Computed values

Li3Ni2Au4 (C2/m, No. 12); PBEsol; crystal density: 12.21 g/cm³; average nearest-neighbour interatomic distance: 2.558 Å; unit cell dimension a: 11.38 Å; cell length b: 3.913 Å; lattice parameter c: 5.949 Å; interaxial angle β in the conventional cell: 108.1 deg
B-Ta2O5; r2SCAN; reciprocal of the direction-averaged inverse hole effective mass: 3.905 m_e
TiSi (Cmmm, No. 65), +1% axial strain in the [001] direction; MACE-MPA-0 (machine-learned potential) (remark: without LO-TO splitting); top zone-centre optical mode: 367 1/cm
C18H12P4 (P-1, No. 2); r2SCAN+D3(BJ); crystal density: 1.375 g/cm³; average nearest-neighbour interatomic distance: 1.202 Å; unit cell dimension a: 5.186 Å; cell length b: 8.527 Å; lattice parameter c: 10.04 Å; average first-shell bond length around the P site: 1.690 Å
Mn4SiC2As (P-6m2, No. 187); LDA (remark: not the ground state; doubtful); bulk modulus B: 205 GPa
In4ZnP4Se (R3m, No. 160); r2SCAN; conduction-band effective mass: 0.09 m_e
Fe3CoPdMn (P3m1); PBEsol; density of states within about 0.2 eV of the Fermi energy: 1.230 states/eV per atom; electron spin polarization in an energy window around EF: -11.36 %; maximum spin magnetic moment on a single atom: 2.954 Bohr magnetons; spin-orbit-induced magnetic anisotropy energy (positive for an easy axis): -0.116 meV per atom; Ku: -1.558 MJ/m³; orbital moment of the most magnetic element: 0.012 Bohr magnetons
RhPtCa2Si2 (P2_1/m, No. 11); PET-OMat-S (machine-learned potential); mean atomic volume: 20.1 A^3/atom
ordered Sn0.5Ge0.5Pb4 (Imm2, No. 44); PBEsol; density of states within about 0.2 eV of the Fermi energy: 0.253 states/eV per atom
SnCu2Te3 (Imm2, No. 44), 2 GPa; HSE06; mean atomic volume: 27.9 A^3/atom
TiAg (Fd-3m); PET-OMat-S (machine-learned potential); formation energy per atom: 0.24 eV/atom [expt.: TiAg (P4/nmm): formation enthalpy = -3.199 kJ/mol, or -0.01658 eV/atom (powder, direct synthesis calorimetry)]
C4Cl3CoO4Ge (R3, No. 146), 2 GPa; rVV10; mean atomic volume: 17.0 A^3/atom